| Crystal | Symmetry | System | Theory | Remark | Result | lab value |
|---|---|---|---|---|---|---|
| ordered Sc₀.₅In₀.₅N | Cm, monoclinic | - | PBE | - | mean distance from the Sc site to its 4 nearest neighbours 2.117 Å | - |
| Pb₂SbTaO₆ | Pmm2, orthorhombic | under 1.5 GPa | PBE | doubtful | hole mass (harmonic mean over directions) 1.221 m_e | - |
| hafnium(IV) oxide | P4₂/nmc, tetragonal | -3% (110) biaxial strain | MACE-MPA-0 (machine-learned potential) | - | volume 10.7 Å³ per atom | unstrained HfO2 (P21/c): volume = 11.53 Å³/atom (diffraction) |
| ScBN₂ | P-6m2, hexagonal | at the lattice parameters of AlBN₂ | LDA | - | density of states within about 0.2 eV of the Fermi level 0.383 states/eV per atom | - |
| gold | - | under 16 GPa | PBE | - | density of states within about 0.2 eV of the Fermi level 0.268 states/eV per atom; mean Fermi velocity 13.83 10⁵ m/s; Drude plasma energy (mean over directions) 9.307 eV; resistivity times mean free path, ρλ (mean over directions) 7.976 10⁻¹⁶ Ω m² | Au (Fm-3m) at ambient pressure: plasma energy = 8.6 eV (Drude model) |
| LaLuSc₂O₆ | I-42m, tetragonal | - | r2SCAN | - | mean electron effective mass 1.15 electron masses | - |
| RhCu2Al6 | C2/m | at 15 GPa | r2SCAN | doubtful | density of states within about 0.2 eV of the Fermi level 0.247 states/eV per atom | - |
| SrHfMn₂Ga₁₀ | Pmmm, orthorhombic | - | LDA | - | volume 16.4 Å³ per atom | - |
| IrAgCu₄ | Pm, monoclinic | - | PBE | - | formation energy 0.12 eV per atom | - |
| wurtzite indium monoantimonide | P6₃mc, hexagonal | +2.25% [1-100]/[11-20] shear strain | PBE | - | energy relative to the unstrained cell 0.985 meV/atom; shear stress 0.411 GPa | - |
| Zr3V2CN4 | R-3m | - | PET-OMat-S (machine-learned potential) | without LO-TO splitting | highest zone-center phonon frequency 607 cm⁻¹ | - |
| yttrium sesquioxide | R-3c, rhombohedral | +0.75% (0001) biaxial strain | PBE | - | strain normal to the (0001) plane -0.730 % | - |
| lead metastannate | P4mm, tetragonal | - | LDA | - | lowest optical phonon at the zone centre (negative if imaginary) -77.43 cm⁻¹ | - |
| SrCaRu₂O₆ | I-42m, tetragonal | -1.6% (001) biaxial strain | PBEsol | - | net magnetic moment 0.33 μB per atom | - |
| Sr₂ZrPbO₆ | Amm2, orthorhombic | - | PBEsol | - | volume 14.7 Å³ per atom | - |
| CuGeSb₂Te₅ | P3m1, trigonal | -0.5% [1-100] uniaxial strain | rev-vdW-DF2 | - | mean transverse strain 0.241 % | - |